{"compound": "ordered GaAs0.4Sb0.6", "system": "(100)-oriented film, about 8 Å thick ({110} on the underlying cubic axes)", "method": "HSE", "calculated smallest direct gap [eV]": 1.353}
{"compound": "PbSnSeTe (11-20) surface", "space_group": "R3m", "system": "4.5 Å film", "method": "HSE06@PBE", "calculated smallest direct gap [eV]": 1.709}
{"compound": "gallium arsenide (GaAs)", "system": "(110)-oriented film, about 10 Å thick", "method": "r²SCAN", "calculated smallest direct gap [eV]": 1.265}
{"compound": "ordered Ge0.5Si0.5O2", "space_group": "Cmmm", "method": "HSE06@PBE", "calculated smallest direct gap [eV]": 5.047}
{"compound": "ordered CdSe0.25Te0.75 (010) surface", "space_group": "Cm", "system": "6.9 Å film", "method": "GGA-PBE", "calculated smallest direct gap [eV]": 1.661}
{"compound": "ordered InSe0.5S0.5", "space_group": "P-3m1", "system": "2D sheet, 3 layers", "method": "rSCAN", "calculated smallest direct gap [eV]": 1.427}
{"compound": "ordered GaP0.4As0.6", "space_group": "Imm2", "experiment": "GaP0.4As0.6 (alloy, F-43m): band gap = 1.91 eV (300 K)", "method": "GLLB-SC", "calculated smallest direct gap [eV]": 1.689}
{"compound": "tin fluoride (SnF2)", "space_group": "Fm-3m", "system": "(111) surface plane, 6.7 Å film", "method": "LAK", "calculated smallest direct gap [eV]": 4.448}
{"compound": "ordered Sc0.5Al0.5N", "system": "(110)-oriented film, about 8 Å thick ({100} on the underlying cubic axes), with Lu for the outermost Sc", "method": "RPBE", "calculated smallest direct gap [eV]": 0.479}
{"compound": "Mg3Zn3SSe5", "space_group": "Cm", "method": "GGA-PBE", "calculated smallest direct gap [eV]": 1.615}
{"compound": "SrMgO2", "space_group": "Pnma", "method": "PBE0@PBE", "calculated smallest direct gap [eV]": 5.514}
{"compound": "Bi3SbTe6", "space_group": "Pm", "method": "HSE06@PBE", "calculated smallest direct gap [eV]": 0.695}
{"compound": "CdZnSSe", "space_group": "P3m1", "system": "(11-20) surface, 6.1 Å film", "experiment": "Cd0.5Zn0.5S0.5Se0.5 (wurtzite, P63mc): band gap = 2.45 eV (film, 300 K, optical transmission)", "method": "GGA-PBE", "calculated smallest direct gap [eV]": 1.997}
{"compound": "ordered Zr0.5Ti0.5O2 (010) surface", "space_group": "P2_1/m", "system": "3.8 Å film", "experiment": "bulk Zr0.5Ti0.5O2 (alloy, Pbcn): band gap = 3.65 eV (diffuse reflectance at room temperature)", "method": "HSEsol", "calculated smallest direct gap [eV]": 5.699}
{"compound": "zinc telluride (ZnTe)", "system": "(110) surface plane, 10.6 Å film", "experiment": "bulk ZnTe (F-43m): band gap = 2.26 eV (bulk)", "method": "HSE06@PBE", "calculated smallest direct gap [eV]": 2.749}
{"compound": "rhombohedral GeTe", "method": "GGA-PBE", "calculated smallest direct gap [eV]": 0.498}